Simulation summary

| crystal | space group | case | expt. | method | remark | highest phonon wavenumber at q = 0 (without LO–TO splitting) [1/cm] |
|---|---|---|---|---|---|---|
| NaBiZr2O6 | P4/mmm, tetragonal | - | - | DFT (PBEsol) | without LO-TO splitting | 771 |
| Ag3Zn3Pb2 | Pmm2, orthorhombic | - | - | PET-OMat-S (machine-learned potential) | without LO-TO splitting | 161 |
| LiAsBr4 | C2/m, monoclinic | - | - | PBE+D3(BJ) | without LO-TO splitting | 288 |
| ordered Si0.5Sn0.5 | Fm-3m, cubic | - | - | WC | without LO-TO splitting | 197 |
| Nb2CN | Pmm2, orthorhombic | ε_biax = +2% in the (100) plane | - | SevenNet-l3i5 (machine-learned potential) | without LO-TO splitting | 573 |
| β-Si3N4 | P63/m | at 3 GPa | Si3N4 (P63/m) at ambient pressure: highest zone-centre phonon 1047 cm⁻¹ (Raman) | DFT (PBEsol) | without LO-TO splitting | 1055 |
| ordered Sn0.25Si0.75O2 | R3m, rhombohedral | - | - | DFT (PBEsol) | without LO-TO splitting | 1205 |
| In3GaTe2Se2 | P3m1, trigonal | uniaxially strained by -4.5% along [1-100] | - | PBE+D3(BJ) | without LO-TO splitting | 250 |
| Li3Ag | Fm-3m, cubic | - | - | vdW-DF2 | without LO-TO splitting | 364 |
| In7GaTeSe7 | P3m1 | - | - | PET-MAD-S 1.6+D3(BJ) (machine-learned potential) | without LO-TO splitting | 256 |
| Al2InGa3As6 | P31m, trigonal | - | - | MACE-MPA-0 (machine-learned potential) | without LO-TO splitting | 338 |
| NiAl7 | I4/mmm, tetragonal | - | - | MEAM (force field) | without LO-TO splitting | 389 |